Calculated properties

Ti₃SeS (Cmcm, orthorhombic) by PET-OMat-S (machine-learned potential) => E_f -1.01 eV atom⁻¹
MnAg3S4 (I-42m) by DFT (PBEsol) => E_f -0.19 eV atom⁻¹
SrPd2Zn (R-3m) by r2SCAN meta-GGA => E_f -0.62 eV atom⁻¹
MnGa₂Sn₆ (P6̄2m, hexagonal) by AM05 (remark: not the ground state) => E_f 0.04 eV atom⁻¹
Ni₇PdSi₄ (I4̄2m, tetragonal) by DFT (PBEsol) => E_f -0.45 eV atom⁻¹
KSbSe₂ (R3̄m, rhombohedral) by r2SCAN meta-GGA => E_f -0.78 eV atom⁻¹
ZnCd₃S₂Te₂ (Cm, monoclinic) by DFT (PBEsol) => E_f -0.49 eV atom⁻¹
Pb₃SnSe₄ (Cmmm, orthorhombic) by r2SCAN meta-GGA => E_f -0.61 eV atom⁻¹
GaAl₃Sb₄ (Pmm2, orthorhombic) by WC => E_f -0.14 eV atom⁻¹
YTaN₂O (Pmc2₁, orthorhombic) by r2SCAN meta-GGA => E_f -2.20 eV atom⁻¹
HfNbSe₂Te₂ (P3̄m1, trigonal) by HSE06+D3(BJ) => E_f -0.87 eV atom⁻¹
Zn₅Ga₂S₈ (I4̄m2, tetragonal) by DFT (PBEsol) => E_f -0.78 eV atom⁻¹
TiTeSe4 (C2/m) by r2SCAN+D3(BJ) => E_f -0.63 eV atom⁻¹
In₂Al₂NSb₃ (Pmm2, orthorhombic) by DFT-LDA => E_f -0.08 eV atom⁻¹
In₂AlGa₃P₆ (P1, triclinic) by SCAN+rVV10 => E_f -0.44 eV atom⁻¹
HfPdCu (I4mm) by DFT (PBEsol) => E_f -0.54 eV atom⁻¹
K6Au4BrCl (I4/mmm) by mBEEF => E_f -0.94 eV atom⁻¹
Pt₂Al₃ (R3̄m, rhombohedral) by r2SCAN meta-GGA => E_f -0.68 eV atom⁻¹; vs observed: Pt2Al3 (P-3m1): formation enthalpy -0.9846 eV/atom (quoted from the de Boer and Pretorius compilations)
MgLu₃O (Pm3̄m, cubic) by DFT (PBEsol) => E_f -1.17 eV atom⁻¹
W₂GeSi₃ (P4mm, tetragonal) by r2SCAN meta-GGA => E_f -0.19 eV atom⁻¹
TaFeNiAl (F4̄3m, cubic) by RPA@PBEsol (remark: doubtful: it includes the strain energy of another functional's geometry) => E_f -0.33 eV atom⁻¹
Sr₂AuAl (R3m, rhombohedral) by RPA@r2SCAN => E_f -0.44 eV atom⁻¹
Al₄As₂PSb (I4̄, tetragonal) by AM05 => E_f -0.32 eV atom⁻¹
TaB₄ (tantalum tetraboride) (P6₃/mmc, hexagonal) by DFT-LDA => E_f -0.26 eV atom⁻¹